Simulation summary

Compound  Space group  System  observed  Method  Result
C₁₁H₁₂FIN₄O₃  P1, #1  under an applied pressure of 2 GPa  -  HSE06+D3(BJ)  calculated band gap 3.73 eV
cinnabar-type HgTe  -  -3.6% strain applied along the [0001] axis  unstrained HgTe (F-43m): volume = 33.85 Å³/atom (diffraction)  DFT-LDA  volume 28.3 Å³/atom
ZnO  P3m1  -  ZnO (phase not stated): electron mass = 0.24 m_e (single crystal, bare mass, above LO phonon frequency, Faraday effect)  DFT-LDA  mean electron effective mass 0.15 m_e
Ca₃Ag₂Sn  P4/mmm, #123  -  -  PET-OMat-S (machine-learned potential)  formation energy -0.44 eV/atom